Calculated properties

- Hf2TiVO8 (space group C222): DFT-r2SCAN maximum spin magnetic moment on a single atom 1.002 μB
- Pt$_3$CuAl$_8$ (space group Cmmm, #65), Sn$_\text{Al}$ (next to 4 Pt), 1 in 16: optB88-vdW DOS near E$_F$ (about ±0.4 eV) 0.368 states/eV per atom
- SrCaSi (space group Pnma, #62), neutral Ca$_\text{i}$, 24-atom cell, from the pure elements: optB86b-vdW (remark: doubtful: it includes the strain energy of another functional's geometry) energy of formation 2.7 eV
- InBi (indium bismuthide) (space group P4/nmm, #129): DFT-PBE (remark: doubtful) average v$_F$ 6.663 10⁵ m/s
- YbBiSb (space group Amm2, #38): DFT-PBE (remark: doubtful) DOS near E$_F$ (about ±0.2 eV) 0.745 states/eV per atom
- L12 AuCu3 (space group Pm-3m), (111) surface, 4.3 Å film: DFT (LDA) E$_{vac}$ − E$_F$ 5.3 eV
- (110) AgPS$_3$ surface (space group C2/m, #12), 22.6 Å film: PBE0@PBE ionization potential 6.8 eV
- ZnSe (zinc selenide), (110) surface slab, about 8 Å thick, with Te for the outermost Se: DFT-HSE06 ionization potential 5.5 eV
- (110) TiCoCu$_2$ surface (space group Pmmm, #47), 6.5 Å film: revPBE (remark: doubtful) magnetization M 0.1 μB/atom
- Hf3Ge2SiN8 (space group C2/m): DFT-PBE (remark: doubtful: it includes the strain energy of another functional's geometry) enthalpy of formation -0.7 eV per atom
- ordered Sn$_{0.5}$Ge$_{0.5}$O$_2$ (space group I4$_1$md, #109): DFT (LDA) computed bandgap energy 1.0 eV
- LiCu (space group P4/mmm, #123): DFT-PBEsol DOS near E$_F$ (about ±0.4 eV) 0.324 states/eV per atom, intraband plasma frequency ω$_p$ (isotropic average) 7.773 eV, bare in-plane plasma frequency ω$_p$,ab 8.068 eV, c-axis Drude plasma frequency 7.147 eV, direction-averaged resistivity scaling figure of merit (ρ$_{0λ}$) 8.063 10⁻¹⁶ Ω m², bulk resistivity × MFP, basal plane 7.758 10⁻¹⁶ Ω m²
- Pb$_4$SnSe$_5$ (space group C2/m, #12), neutral v$_\text{Pb}$ (site 2 of 2), 30-atom cell: DFT-PBEsol average outward breathing displacement of the defect's nearest neighbours 0.083 Å, maximum atomic displacement in the host lattice 0.144 Å
- (100) theta-alumina surface, 17.2 Å film: revPBE+D3(BJ) computed E$_g$^dir 4.693 eV; vs expt.: bulk Al2O3 (R-3c): band gap 9.0 eV
- CsI, (001) film, about 8 Å thick: DFT (LDA) conduction band minimum below the vacuum level 1.7 eV
- Ga2Al2N3As (space group Pm), neutral Al vacancy (3-fold site), 32-atom cell, from the pure elements: DFT-PBEsol energy of formation 2.9 eV
- (010) ordered Ba$_{0.5}$Sr$_{0.5}$ZnOS surface (space group Amm2, #38), 9.6 Å film: DFT-PBEsol E$_{surf}$ 0.8 J/m²
- CdS (cadmium sulfide) (space group P6$_3$/mmc, #194), (11-20) face, 7.6 Å film: HSEsol computed bandgap energy 2.5 eV; vs expt.: bulk CdS (P63mc): band gap 2.42 eV
- FePdSi$_4$ (space group R-3m, #166), neutral v$_\text{Pd}$, 24-atom cell: DFT-r2SCAN DOS near E$_F$ (about ±0.4 eV) 0.358 states/eV per atom
- (101) Hf$_2$N$_2$O surface (space group I4/mmm, #139), 11.2 Å film: WC ionization potential 5.1 eV
- GeHf$_5$N$_8$ (space group I-4, #82): r2SCANh computed widest gap in the density of states around E$_F$ 2.821 eV, computed HOMO-LUMO energy gap ΔE$_{HL}$ 2.821 eV
- (11-20) ordered Sn$_{0.25}$Ge$_{0.75}$ surface (space group R3m, #160), 6.3 Å film, hydrogen-capped: DFT-PBEsol conduction band minimum below the vacuum level 3.6 eV
- rutile VO2 (space group P42/mnm): DFT-PBE DOS near E$_F$ (about ±0.2 eV) 0.461 states/eV per atom, spin polarization near the Fermi level 97.64 %, maximum spin magnetic moment on a single atom 1.179 μB
- VNb2TaO8 (space group Cmm2): DFT-r2SCAN DOS near E$_F$ (about ±0.4 eV) 0.303 states/eV per atom, spin polarization near the Fermi level 68.49 %, maximum spin magnetic moment on a single atom 2.306 μB